formula; space group; theory; remark; energy of formation [eV per atom]; measured
MnAu4Ag; No. 123; SCAN+rVV10; "not the ground state; doubtful: it includes the strain energy of another functional's geometry"; -0.2; -
La2Pd2Sn; P4/mbm; MS0; doubtful: it includes the strain energy of another functional's geometry; -1.0; -
CaLa5Au6; No. 71; r²SCAN-L; doubtful: it includes the strain energy of another functional's geometry; -0.8; -
Ti6AsPO; Cm; DFT (r2SCAN); -; -1.3; -
SrMoF6; No. 87; BEEF-vdW; doubtful: it includes the strain energy of another functional's geometry; -3.1; -
TaNbMoS5Se; No. 1; rev-vdW-DF2; doubtful: it includes the strain energy of another functional's geometry; -1.1; -
CoCuAu4Sn8; P-1; SevenNet-0 (machine-learned potential); -; -0.2; -
Y2Sc2AlN5; C2/m; DFT (r2SCAN); -; -1.8; -
Hf4IrAu; No. 123; SevenNet-0 (machine-learned potential); -; -0.6; -
Pd2Si; No. 225; DFT (LDA); doubtful: it includes the strain energy of another functional's geometry; -0.7; Pd2Si (P-62m): formation enthalpy = -240 kJ/mol, or -0.828 eV/atom (298 K)
TaCo; Cmcm; DFT (r2SCAN); -; -0.1; -
YInSe2; No. 160; DFT (PBEsol); -; -1.3; -
Ba2AgHg3Ga6; P-6m2; DFT (r2SCAN); -; -0.3; -
Sc4Te3Se3; No. 5; WC; doubtful: it includes the strain energy of another functional's geometry; -1.4; -
Ga7N3As4; No. 146; rMS-RPBEl; doubtful: it includes the strain energy of another functional's geometry; -0.1; -
Y6AsSe5; No. 12; DFT (r2SCAN); -; -2.0; -
Rb2TaF2Br4; No. 12; r²SCAN+D3(BJ)-ATM; doubtful: it includes the strain energy of another functional's geometry; -2.2; -
Y3LuW4N12; No. 5; DFT (r2SCAN); -; -1.2; -
NaCu4S4; No. 164; PET-OMat-S (machine-learned potential); -; -0.4; -
CdGaSbSe; R3m; r²SCAN+SOC; doubtful: it includes the strain energy of another functional's geometry; -0.5; -
SrPd2In; No. 194; DFT (r2SCAN); -; -0.7; -
Pd25Ge9; P-3; r²SCAN+D3(BJ); -; -0.5; -
Ti5O2; No. 15; SOGGA; doubtful: it includes the strain energy of another functional's geometry; -1.7; -
Ti2Co3Ni4Al5; No. 99; vdW-DF; doubtful: it includes the strain energy of another functional's geometry; -0.5; -
InGa4BAs6; No. 6; DFT (PBEsol); -; -0.1; -
AuInSn; No. 216; r²SCAN+SOC; doubtful: it includes the strain energy of another functional's geometry; -0.2; -
ZrAgAl; No. 187; SevenNet-0 (machine-learned potential); doubtful: it relaxed to a cell whose proportions differ from the given one's by over 8%; -0.3; -
IrGe; No. 62; PET-OMat-S (machine-learned potential); -; -0.3; formation enthalpy = -66.2 kJ/mol (by direct synthesis calorimetry)
Pd3Te2; No. 63; DFT (r2SCAN); -; -0.3; -
YTi2Ga2; No. 139; DFT (r2SCAN); -; -0.5; -
HfTa2NbN4; No. 156; DFT (PBEsol); -; -1.4; -
Ra2Sn; No. 225; r²SCAN+SOC; -; -0.6; -